Simulation summary

* zinc-blende InAs (F-43m): DFT-PBEsol Voigt–Reuss–Hill shear modulus 25.85 GPa, Hill-averaged Young's modulus 67.20 GPa, single-crystal elastic constant C11 78.52 GPa, single-crystal elastic constant C12 44.53 GPa, single-crystal elastic constant C44 34.25 GPa, Poisson's ratio ν_H in the Hill approximation 0.299 [measured: shear modulus 31.4 GPa (zincblende, isotropic polycrystal average), Young's modulus 74 GPa, C11 83.3 GPa, C12 45.3 GPa (single crystal, 300 K), C44 39.5 GPa (single crystal, 293 K, ultrasonic), Poisson's ratio 0.3]
* IrHg2 (P4/mmm): WC electronic density of states near the Fermi level (within about 0.2 eV) 0.477 states/eV per atom
* Be (beryllium) (P6_3/mmc), pressurized to 5 GPa: PBE+D3 (remark: without LO-TO splitting) ω_max(Γ) 763 1/cm
* cubic caesium potassium antimonide: AM05 average volume per atom 40 Å3/atom
* ordered Ge0.5Si0.5C (P-4m2): DFT-r2SCAN m_h* (harmonic average over directions) 0.399 m_e
* vacancy-ordered double perovskite Rb2PtCl6 (Fm-3m), on the lattice of Cs2PtCl6: PET-MAD-S 1.6 (machine-learned potential) Voigt–Reuss–Hill shear modulus 5.31 GPa, Hill-averaged Young's modulus 12.75 GPa, single-crystal elastic constant C11 13.49 GPa, single-crystal elastic constant C12 3.93 GPa, single-crystal elastic constant C44 5.69 GPa, Poisson's ratio ν_H in the Hill approximation 0.201
* hexagonal lanthanum sesquioxide (P-3m1), pressurized to 2 GPa: DFT-PBEsol relative volume change -1.636 %
* L12 PtCu3: MEAM (force field) min. optical phonon freq. at Γ (imag. as negative) 108.0 1/cm
* Rh2P (dirhodium phosphide) (Fm-3m): DFT-r2SCAN calculated E_gap 0.0 eV [measured: band gap 0 eV (C1, a metal, no gap)]
* Pt (Fm-3m): DFT-PBE electronic density of states near the Fermi level (within about 0.4 eV) 1.551 states/eV per atom
* ordered Sc0.5In0.5N (P-4m2): rSCAN average volume per atom 15 Å3/atom
* InBN2 (P-4m2): DFT-PBEsol formation enthalpy -0.1 eV atom⁻¹
* TiNi2Al (Fm-3m): DFT-PBEsol average volume per atom 12 Å3/atom
* rutile GeO2 (P42/mnm), +1% biaxial strain in the (001) plane: PBEsol on HSE06 bands + SOC directionally averaged electron mobility at 300 K 369.9 cm² V⁻¹ s⁻¹, electron mobility at 300 K averaged over directions in the strained plane 325.6 cm² V⁻¹ s⁻¹, μ_e,⊥(300 K) along the strain-plane normal 458.6 cm² V⁻¹ s⁻¹
* alpha-Zr2N2S: WC average volume per atom 14 Å3/atom [measured: volume 14.43 Å³/atom (diffraction)]
* ordered In0.5Al0.5P (P3m1): DFT-PBEsol calculated density 3.710 g/cm³, average nearest-neighbor distance ⟨d_NN⟩ 2.412 Å, lattice parameter a 3.999 Å, unit cell dimension c 6.585 Å, average distance from the In site to its 4 nearest neighbors 2.511 Å
* AuCu3-type ScGa3: PET-OMAD-S (machine-learned potential) (remark: without LO-TO splitting) ω_max(Γ) 246 1/cm
* NaNCO (R3m), +1.5% equibiaxial strain in (0001), other strain components zero: mBJ calculated E_gap 7.6 eV
* CaPd2 (Fd-3m), at the lattice parameters of CaAl2: vdW-DF-C09 electronic density of states near the Fermi level (within about 0.2 eV) 0.547 states/eV per atom
* MgZnO2 (P-6m2), -2% biaxial strain in the (0001) plane: HSE06@PBE calculated E_gap 3.2 eV [measured: MgZnO2 (alloy, P63mc): band gap 4.5 eV (film)]
* wurtzite cadmium(II) telluride (P6_3mc): bond-order (force field) average volume per atom 34 Å3/atom [measured: CdTe (F-43m): volume 34.01 Å³/atom (diffraction)]
* α-Ti (P63/mmc), -1.6% biaxial strain in the (0001) plane: DFT-PBE (ρλ)_ab 13.33 10⁻¹⁶ Ω m², ρ × λ parallel to the c axis 9.888 10⁻¹⁶ Ω m², energy difference ΔE with respect to the unstrained lattice 5.616 meV atom⁻¹, mean in-plane stress σ_∥ (positive = tensile) -3.228 GPa
* Ru2GeTa (P4/mmm): DFT-PBEsol (remark: doubtful) average nearest-neighbor distance ⟨d_NN⟩ 2.645 Å, lattice parameter a 3.109 Å, unit cell dimension c 6.014 Å, average distance from the Ta site to its 8 nearest neighbors 2.703 Å
* MoAg (Pmma): PW91+SOC calculated E_gap 0.0 eV
* CaGaSiH (P3m1): DFT-PBEsol bulk modulus B_0 59 GPa
* beta-carborundum, +3% equibiaxial strain in (110): HSE06@PBE calculated min. direct gap 5.271 eV [measured: unstrained SiC (cubic, F-43m): smallest direct gap 6.0 eV (300 K)]
* rock-salt lithium hydride: PET-OMAD-S (machine-learned potential) average volume per atom 8 Å3/atom [measured: volume 8.45 Å³/atom (diffraction)]
* cubic rhenium(VI) oxide: DFT-PBEsol (remark: doubtful) electron-phonon coupling parameter 0.186, electronic mean free path at T = 300 K 28.23 nm
* rock-salt scandium monoarsenide (Fm-3m): DFT-PBEsol average volume per atom 20 Å3/atom [measured: volume 20.39 Å³/atom (diffraction)]
* SrZn2As2 (P-3m1): DFT-PBEsol single-crystal elastic constant C33 108.0 GPa, single-crystal elastic constant C44 22.61 GPa, Poisson's ratio ν_H in the Hill approximation 0.271, v_L (polycrystal) 4.338 km/s, transverse wave speed c_T in a polycrystalline solid 2.433 km/s, Debye characteristic temperature from elastic data 288.2 K
* zinc-blende AlAs (F-43m), -2% uniaxial strain along [111]: GFN1-xTB (tight binding) average volume per atom 22 Å3/atom [measured: unstrained AlAs (F-43m): volume 22.67 Å³/atom (diffraction)]
* GaAs (gallium monoarsenide), applied [110]–[001] shear of +0.75%: DFT-PBE (remark: doubtful: the gap is so narrow that the bands may be crossed or inverted) calculated min. direct gap 0.045 eV [measured: unstrained GaAs (F-43m): band gap 1.42 eV (300 K)]